First-principles data

| Formula | Symmetry | Case | Theory | Result | observed |
|---|---|---|---|---|---|
| NbMoS2Se2 | Imm2 | I substituting for S (next to 3 Nb), 25% I | r2SCAN+rVV10 | lattice constant a 3.365 Å; lattice constant b 26.18 Å; lattice constant c 5.790 Å; mean distance from the doped site to its 3 nearest neighbours 2.820 Å; change in volume per atom 5.167 % | - |
| Pd₂CuIn | #156 | - | r2SCAN | lattice constant a 2.938 Å; lattice constant c 8.502 Å | - |
| Ca₂Fe₂Ge₂N | #12 | substitutional O on the N site (O_N), 1 in 4 | r2SCAN | lattice constant a 11.17 Å; lattice constant b 3.856 Å; lattice constant c 7.108 Å; mean distance from the doped site to its 2 nearest neighbours 1.959 Å; change in volume per atom 5.394 % | - |
| GaAl₅As₂Sb₄ | #156 | - | r2SCAN | lattice constant a 4.235 Å; lattice constant c 20.94 Å | - |
| Au₅Ag₂In₆Sb₂ | #1 | substitutional Pb on the In site (Pb_In) (site 4 of 6), 1 in 12 | r2SCAN | lattice constant a 4.547 Å; lattice constant b 6.688 Å; lattice constant c 12.40 Å; mean distance from the doped site to its 10 nearest neighbours 3.186 Å; change in volume per atom 1.056 % | - |
| LaIr₂SnSb | #129 | - | r2SCAN | lattice constant a 4.432 Å; lattice constant c 11.04 Å; density 11.70 g/cm³; mean distance to the nearest neighbour 2.764 Å; shortest distance between two atoms 2.556 Å | - |
| RaS₂ | #15 | substitutional O on the S site (O_S), 1 in 16 | HSE06 | lattice constant a 9.381 Å; lattice constant b 4.886 Å; lattice constant c 9.299 Å; mean distance from the doped site to its nearest neighbour 1.694 Å; change in volume per atom -2.097 % | - |
| α-SrGeP₂O₈ | - | - | HSE06 | lattice constant a 16.42 Å; lattice constant b 5.064 Å; lattice constant c 7.962 Å | - |
| Hf2TiN2O3 | Amm2 | - | PBEsol | lattice constant a 10.40 Å; lattice constant b 3.930 Å; lattice constant c 10.19 Å | - |
| Nb₂Zn₃Ga | #166 | substitutional Zr on the Nb site (Zr_Nb), 1 in 8 | r2SCAN | lattice constant a 5.004 Å; lattice constant c 12.51 Å; mean distance from the doped site to its 16 nearest neighbours 3.011 Å; change in volume per atom 1.340 % | - |
| Y₈CTe₄Se₃ | #166 | - | r2SCAN | lattice constant a 8.252 Å; lattice constant c 20.93 Å | - |
| Bi₂O₂Te (bismuth oxytelluride) | #139 | substitutional Lu on the Bi site (Lu_Bi), 1 in 10 | r2SCAN | lattice constant a 3.976 Å; lattice constant c 12.74 Å; mean distance from the doped site to its 4 nearest neighbours 2.227 Å; change in volume per atom -1.064 % | - |
| Pt₃In₂ | #194 | substitutional Be on the Pt site (Be_Pt), 1 in 24 | r2SCAN | lattice constant a 5.610 Å; lattice constant c 13.93 Å; mean distance from the doped site to its 11 nearest neighbours 2.867 Å; change in volume per atom 0.618 % | - |
| La₂Pd₃CuAl₄ | #115 | - | r2SCAN | lattice constant a 4.402 Å; lattice constant c 10.08 Å | - |
| Ni₂In₃ | #164 | - | r2SCAN | lattice constant a 4.375 Å; lattice constant c 5.306 Å | a = 4.387, c = 5.295 Å (diffraction) |
| Nb₅Se₄ | #87 | substitutional S on the Se site (S_Se), 1 in 12 | r2SCAN | lattice constant a 9.914 Å; lattice constant c 3.445 Å; mean distance from the doped site to its 6 nearest neighbours 2.590 Å; change in volume per atom -0.734 % | - |
| LaCo₂SiP | #107 | - | r2SCAN | lattice constant a 3.990 Å; lattice constant c 9.918 Å | - |
| CuF3 | - | O substituting for F in a sheet, 1 in 24 | HSE06 | lattice constant a 5.030 Å; height between the outermost atoms 2.106 Å; mean distance from the doped site to its 2 nearest neighbours 1.944 Å; change in area per atom 0.230 % | - |
| γ-nickel orthosilicate | - | substitutional W on the Ni site (W_Ni), 12.5% W | r2SCAN | lattice constant a 8.126 Å; mean distance from the doped site to its 6 nearest neighbours 2.114 Å; change in volume per atom 3.162 % | - |
| MgHg4Se5 | F222 | - | r2SCAN | lattice constant a 6.153 Å; lattice constant b 6.158 Å; lattice constant c 30.56 Å | - |
| Ti₂Nb₅Mo | #139 | substitutional W on the Nb site (W_Nb) (14-fold site), 1 in 20 | r2SCAN | lattice constant a 4.607 Å; lattice constant c 13.06 Å; mean distance from the doped site to its 14 nearest neighbours 2.981 Å; change in volume per atom -0.561 % | - |
| 3R-cuprous aluminate | - | substitutional Bi on the Cu site (Bi_Cu), 1 in 13 | HSE06 | lattice constant a 2.860 Å; lattice constant c 17.24 Å; mean distance from the doped site to its 2 nearest neighbours 2.201 Å; change in volume per atom 2.199 % | - |
| Ti₃In | #225 | - | PBEsol | lattice constant a 6.541 Å; density 6.133 g/cm³; mean distance to the nearest neighbour 2.832 Å; shortest distance between two atoms 2.832 Å | - |
| BaCa₂Au₂ | #36 | - | r2SCAN | lattice constant a 4.390 Å; lattice constant b 14.83 Å; lattice constant c 9.736 Å | - |
| SrRuP₂O₈ | #12 | - | r2SCAN | lattice constant a 7.956 Å; lattice constant b 5.231 Å; lattice constant c 7.415 Å | - |
| Hf2ZrTiS8 | P3m1 | - | r2SCAN+D3(BJ) | lattice constant a 3.592 Å; lattice constant c 23.26 Å | - |
| Co3O4 | Fd-3m | - | PBEsol | lattice constant a 7.975 Å | a = 8.083 Å (normal spinel, powder XRD) |
| zinc-blende BeS | F-43m | Br substituting for S, 12.5% Br | r2SCAN | lattice constant a 4.926 Å; mean distance from the doped site to its 4 nearest neighbours 2.490 Å; change in volume per atom 3.607 % | - |
| PdNiCu₂ | #166 | - | PBEsol | lattice constant a 2.595 Å; lattice constant c 24.75 Å; density 10.09 g/cm³; mean distance to the nearest neighbour 2.499 Å; shortest distance between two atoms 2.467 Å | - |
| Zr₂B | #12 | - | r2SCAN | lattice constant a 12.65 Å; lattice constant b 3.264 Å; lattice constant c 5.007 Å; density 6.311 g/cm³; mean distance to the nearest neighbour 2.312 Å; β of the conventional cell 100.4 ° | - |
| MnCu₃Te₄ | #215 | - | r2SCAN | lattice constant a 5.833 Å | - |
| VIr₆Rh | #123 | substitutional W on the vanadium site (W_V), 1 in 4 | r2SCAN | lattice constant a 3.829 Å; lattice constant c 7.661 Å; mean distance from the doped site to its 12 nearest neighbours 2.704 Å; change in volume per atom 0.643 % | - |